Experiment gives unstrained GeO2 (P3221) a volume of 13.53 Å³/atom (diffraction).
Task: estimate the DFT (PBE) result for alpha-quartz germania in No. 152 (under biaxial strain of +2.4% in the (0001) plane).
Answer: mean atomic volume 14.7 Å³/atom

When unstrained Sb2SeTe2 (R-3m) is measured, the band gap is 0.34 eV (296 K, optical transmission).
Task: estimate the HSE06 hybrid DFT result for tetradymite-type Sb2SeTe2 (under biaxial strain of +1.6% in the (0001) plane).
Answer: computed VBM–CBM gap 0.00 eV

Task: estimate the rigid-ion Morse (force field) result for rutile SnO2 in P42/mnm (+1.5% uniaxial strain along [100]).
Answer: frequency of the lowest Γ-point optical mode (negative values denote imaginary frequencies) 171.3 cm⁻¹

Q: What does DFT (PBE) give for GaSn in No. 194?
A: The mean atomic volume is 25.0 Å³/atom.

In experiments on ScN (Fm-3m), the bulk modulus is 221 GPa (powder, synchrotron XRD in a diamond anvil cell to 53.9 GPa).
Q: What does r2SCAN meta-GGA give for rock-salt ScN in Fm-3m?
A: The bulk elastic modulus is 213 GPa.

Q: What does optB88-vdW give for Hf3Pd in No. 194 (pressurized to 5 GPa)?
A: The average DOS within approximately ±0.2 eV of the Fermi level is 1.047 states/eV per atom.

Experimentally, CaIrO3 (Cmcm) has a volume of 11.31 Å³/atom (205 K, diffraction).
Task: estimate the DFT-LDA result for post-perovskite calcium iridate (remark: doubtful).
Answer: mean atomic volume 10.8 Å³/atom

Task: estimate the DFT (PBEsol) result for BaFe2P2I2 in No. 71 (ferromagnetically ordered).
Answer: formation energy per atom -0.46 eV atom⁻¹

Q: What does PBEsol+D3 give for SnSSe in No. 156 (under biaxial strain of +0.8% in the (0001) plane)?
A: The electron effective mass m* is 0.29 m0.

Q: What does DFT (PBE) give for InN (indium nitride) (under biaxial strain of +1.5% in the (0001) plane)?
A: The frequency of the lowest Γ-point optical mode (negative values denote imaginary frequencies) is 86.73 cm⁻¹.

Task: estimate the DFT (PBEsol) result for Ga6PAs2Sb3 in No. 6.
Answer: bulk elastic modulus 60 GPa

Task: estimate the TPSS result for ordered Hf0.25Ti0.75O2 in No. 12.
Answer: computed direct band gap 2.071 eV

In the lab, CuSe (P63/mmc) shows a volume of 19.31 Å³/atom (diffraction).
Q: What does DFT (PBE) give for CuSe (copper(II) selenide) in No. 186?
A: The mean atomic volume is 21.0 Å³/atom.

Task: estimate the DFT (PBEsol) result for FeRhPtAl in No. 47 (pressurized to 1.5 GPa).
Answer: average DOS within approximately ±0.2 eV of the Fermi level 0.821 states/eV per atom, avg. Fermi velocity vF 2.849 10⁵ m/s, spin polarization P close to the Fermi level -68.86 % and maximum atom-resolved spin moment 2.979 Bohr magnetons

Task: estimate the DFT (PBE) result for HfTaSi2 in No. 166.
Answer: computed VBM–CBM gap 0.00 eV

Task: estimate the DFT (PBEsol) result for MgCdZnO3 in No. 164 (under biaxial strain of -2% in the (11-20) plane).
Answer: mean atomic volume 10.4 Å³/atom

Task: estimate the DFT (PBEsol) result for Co3Pd in Imm2 (-2.4% biaxial strain in the (010) plane).
Answer: net magnetization 1.35 μB per atom

Measurements on Mg2SiO4 (Pnma) at ambient pressure find a volume of 10.37 Å³/atom (295 K, diffraction).
Task: estimate the PET-OMAD-S (machine-learned potential) result for Mg2SiO4 (magnesium orthosilicate) in No. 139 (pressurized to 5 GPa).
Answer: mean atomic volume 8.9 Å³/atom

Q: What does DFT (PBEsol) give for AlTaO4 (aluminum tantalate) in No. 115 (remark: doubtful)?
A: The direction-averaged hole mass mh (harmonic mean) is 1.014 m0.

When SiC (P63mc) is measured, the formation enthalpy is -65.2 kJ/mol (6H, 298 K).
Task: estimate the DFT (PBE) result for moissanite-6H (silicon carbide) (starting from the P63mc structure).
Answer: formation energy per atom -0.27 eV atom⁻¹

Task: estimate the PBE+D3(BJ) result for hcp Al in P63/mmc.
Answer: average DOS within approximately ±0.2 eV of the Fermi level 0.401 states/eV per atom and avg. Fermi velocity vF 14.77 10⁵ m/s

Task: estimate the PET-OMat-S (machine-learned potential) result for Li2Mn3GaO8 in R-3m (+1.5% shear strain between [11-20] and [0001]).
Answer: strain energy per atom 0.415 meV/atom and τ 0.830 GPa

When LaScO3 (Pnma) is measured, the volume is 13.31 Å³/atom (diffraction).
Q: What does AM05 give for LaScO3 (lanthanum scandate) in No. 156?
A: The mean atomic volume is 13.7 Å³/atom.

Task: estimate the LDA+U result for inverse trirutile Cr2TeO6 (remark: not the ground state).
Answer: net magnetization 0.67 μB per atom

Q: What does HSE06@PBE give for Si2O3H2 in No. 148 (uniaxial [0001] strain of +2.4%)?
A: The computed VBM–CBM gap is 8.19 eV.

Q: What does DFT-LDA give for ordered K0.5Li0.5Ta0.5Nb0.5O3 in No. 146 (remark: doubtful: it includes the strain energy of another functional's geometry)?
A: The formation energy per atom is -3.01 eV atom⁻¹.

Task: estimate the PW91 result for Cd2ZnTe3 in No. 119 (under biaxial strain of -3% in the (001) plane).
Answer: mean atomic volume 33.7 Å³/atom

Task: estimate the DFT-LDA result for ordered Mg0.2Cd0.2Hg0.6Te in No. 44.
Answer: computed VBM–CBM gap 0.17 eV

Q: What does DFT (PBEsol) give for Si2GeO6 in C222 (+1.5% biaxial strain in the (100) plane) (remark: doubtful)?
A: The smallest first-neighbour distance of germanium is 1.754 Å and the distance from germanium to the furthest atom in its first coordination sphere is 1.754 Å.

Task: estimate the HSE06@PBE result for ordered Cd0.5Zn0.5Te in No. 156 (pressurized to 6 GPa).
Answer: computed direct band gap 1.908 eV

Q: What does DFT (PBEsol) give for Ta2Ru2Ni3Si8 in No. 160 (under biaxial strain of +0.5% in the (0001) plane)?
A: The cell parameter a is 3.896 Å, the c-axis length is 50.17 Å, the theoretical density is 7.287 g cm⁻³, the mean distance to the closest neighbouring atom is 2.394 Å, the smallest first-neighbour distance of silicon is 2.331 Å and the distance from silicon to the furthest atom in its first coordination sphere is 2.969 Å.

Q: What does TASK give for ordered CdS0.25Se0.5Te0.25 in No. 8?
A: The electron effective mass m* is 0.15 m0.